We ran SevenNet-0 (machine-learned potential) on VMo2N3 (space group P-3m1) (remark: without LO-TO splitting) and found that its ω_max(Γ) is 691 cm-1.
In the lab, unstrained ZrSiO4 (I41/a) shows a highest zone-centre phonon of 887 cm⁻¹ (298 K, Raman). We ran DFT (PBEsol) on reidite (ZrSiO4) (+1% biaxial strain in the (100) plane) (remark: without LO-TO splitting) and found that its ω_max(Γ) is 869 cm-1.
When unstrained BN (hexagonal, AA' stacking, P63/mmc) is measured, the highest zone-centre phonon is 1366 cm⁻¹ (Raman spectroscopy). When w-BN (space group P6_3mc) (+3% biaxial strain in the (0001) plane) is calculated with DFT (r2SCAN) (remark: without LO-TO splitting), the ω_max(Γ) is 1108 cm-1.
We ran DFT (PBEsol) on In2GaPAs2 (space group Cm) (remark: without LO-TO splitting) and found that its ω_max(Γ) is 340 cm-1.
We ran DFT (PBEsol) on SnGeO4 (space group F-43m) (remark: without LO-TO splitting) and found that its ω_max(Γ) is 1016 cm-1.
We ran DFT (LDA) on BiAsSTe2 (space group R3m) (remark: without LO-TO splitting) and found that its ω_max(Γ) is 212 cm-1.
When AlIn2P2Sb (space group Imm2) is calculated with PET-MAD-S 1.6 (machine-learned potential) (remark: without LO-TO splitting), the ω_max(Γ) is 367 cm-1.
We ran DFT (PBEsol) on a two-dimensional structure of SnSSe (+1% biaxial strain in its plane) (remark: without LO-TO splitting) and found that its ω_max(Γ) is 320 cm-1.
When SnHf2SiO8 (space group Cmm2) is calculated with MACE-MPA-0 (machine-learned potential) (remark: without LO-TO splitting), the ω_max(Γ) is 791 cm-1.
We ran SevenNet-l3i5 (machine-learned potential) on ThAsSe (space group P4/nmm) (remark: without LO-TO splitting) and found that its ω_max(Γ) is 177 cm-1.
We ran PET-OMAD-S (machine-learned potential) on Cd2SSe (space group P3m1) (remark: without LO-TO splitting) and found that its ω_max(Γ) is 260 cm-1.
We ran PET-OMat-S (machine-learned potential) on Zn5STe4 (space group I4/mmm) (remark: without LO-TO splitting) and found that its ω_max(Γ) is 284 cm-1.